[HSE06 hybrid DFT] rocksaline MgMoN2: lattice constant a = 2.893 Å, lattice constant c = 10.49 Å, density = 6.475 g/cm³, mean distance to the nearest neighbour = 2.113 Å, shortest distance from Mg to its first shell of neighbours = 2.145 Å, longest distance from Mg to its first shell of neighbours = 2.145 Å; vs experiment: a = 2.924 Å (powder XRD)
[r2SCAN meta-GGA] chalcopyrite AgGaTe2: calculated band gap = 0.72 eV; vs experiment: band gap 1.32 eV (chalcopyrite, 300 K)
[B3PW91] HfTi2SnS8 (space group P3m1, No. 156): calculated smallest direct gap = 1.696 eV
[HSE06 hybrid DFT] SnMn2SeS2 (space group C2/m) (remark: not the ground state): calculated band gap = 0.00 eV
[GGA-PBEsol] Sc9Al3O2 (space group P-3m1): calculated band gap = 0.00 eV
[GGA-PBEsol] HfTi3Sn2 (space group P-3m1, No. 164), P-3m1 order with 43% unlike pairs: formation energy = -0.34 eV/atom
[GGA-PBEsol] SbInO3 (space group Pnma, No. 62): formation energy = -1.45 eV/atom
[LAK] LiAlSiGeO6 (space group P2, No. 3), +1% biaxial strain in the (010) plane (remark: doubtful: the cell isn't fully relaxed): volume = 14.0 Å³/atom
[r2SCAN meta-GGA] Li5Al2 (space group C2/c, No. 15): volume = 16.9 Å³/atom
[GGA-PBEsol] Cd2SnGeP3As (space group Pm, No. 6): volume = 24.6 Å³/atom
[PET-MAD-S 1.6 (machine-learned potential)] MgTcF6 (space group R-3, No. 148): volume = 12.6 Å³/atom
[BEEF-vdW] VCuAl (space group P4/nmm, No. 129): density of states within about 0.2 eV of the Fermi level = 0.558 states/eV per atom
[GGA-PBEsol] NpRu2Si2 (space group I4/mmm, No. 139): volume = 16.1 Å³/atom; vs experiment: volume 16.33 Å³/atom (diffraction)
[GGA-PBEsol] Cu2ZnSnS2Se2 (space group P1) (remark: doubtful: the gap is so narrow that the bands may be crossed or inverted): calculated band gap = 0.05 eV
[GAM] BaYBi (space group I4/mmm, No. 139): volume = 40.4 Å³/atom
[GGA-PBEsol] Hg3Zn3Se5Te (space group P3m1, No. 156): elastic constant C44 = 15.80 GPa, Poisson's ratio (Hill average) = 0.350, longitudinal speed of sound in a polycrystal = 3.358 km/s, transverse speed of sound in a polycrystal = 1.615 km/s, elastic Debye temperature = 181.1 K